Computed values

r2SCAN+D3(BJ) gives WNb2ReS8 (Pmm2) (-3% biaxial strain in the (001) plane) a longest center-to-vertex distance in the W coordination polyhedron of 2.408 Å and an ε_⊥ (normal to the (001) plane) of 0.914 %. GGA-PBE predicts that a two-dimensional (2D) nanosheet of ZrPbPBr (+0.8% biaxial strain in its plane) has a D(E) averaged from about 0.2 eV below to about 0.2 eV above E_F of 0.400 states/eV per atom, a strain energy of 1.008 meV per atom and an avg. in-plane σ_2D (tension > 0) of 0.690 N/m. rev-vdW-DF2 predicts that Sn4S2SeTe (Pm) has a m_h* (harmonic average over directions) of 0.629 m₀. PBE+D3(BJ) gives ordered HfS0.5Se1.5 (P3m1) (-1.5% biaxial strain in the (0001) plane) a volume of 23.1 Å³/atom. GFN1-xTB (tight binding) predicts that a sheet of NbS2 (-1.5% biaxial strain in its plane) has a D(E) averaged from about 0.2 eV below to about 0.2 eV above E_F of 1.105 states/eV per atom, a strain energy of 1.848 meV per atom and an avg. in-plane σ_2D (tension > 0) of -0.825 N/m. DFT-LDA predicts that MoTaNbC3 (I4mm) has a theoretical density of 10.71 g/cm3, an average nearest-neighbour interatomic distance of 2.166 Å, an a-axis lattice constant of 3.093 Å, a c lattice constant of 13.16 Å and a ⟨d⟩ from the Mo site to its 6 NNs of 2.191 Å. Measurements on AlP (F-43m) find a band gap of 2.52 eV (0 K, indirect). HSE06@PBE predicts that cubic AlP has a calculated energy band gap of 2.35 eV. DFT-LDA predicts that Pb2SnS2Te (Immm) has a lowest optical-branch frequency at the BZ center (negative for an imaginary mode) of -49.70 cm^-1. GGA-PBEsol gives WMoRu6 (P-6m2) (+3% biaxial strain in the (0001) plane) an ε_⊥ (normal to the (0001) plane) of -1.996 %. r2SCAN+SOC predicts that B2 AlNi has a D(E) averaged from about 0.2 eV below to about 0.2 eV above E_F of 0.406 states/eV per atom. GGA-PBE gives Co2Ir2NiCu3 (P1) a total magnetic moment per atom of 0.55 Bohr magnetons per atom. Experimentally, BaPbO3 (C2/m) has a volume of 15.47 Å³/atom (diffraction). r²SCAN predicts that cubic perovskite BaPbO3 has a volume of 15.9 Å³/atom. In the lab, unstrained CaS (Fm-3m) shows a volume of 23.03 Å³/atom (diffraction). PET-OMat-S (machine-learned potential) gives rocksalt CaS (-1.2% biaxial strain in the (111) plane) a volume of 23.0 Å³/atom. SevenNet-0 (machine-learned potential) predicts that Ti2Ta2NbNi5 (P4/mmm) has a volume of 14.0 Å³/atom. GGA-PBEsol gives Y2ScAlO6 (P-6m2) (at 1.5 GPa) a ΔV/V_0 of -0.854 %. r²SCAN gives Hf2ZrO6 (I4/mmm) (at 8 GPa) (remark: doubtful) a m_h* (harmonic average over directions) of 0.705 m₀.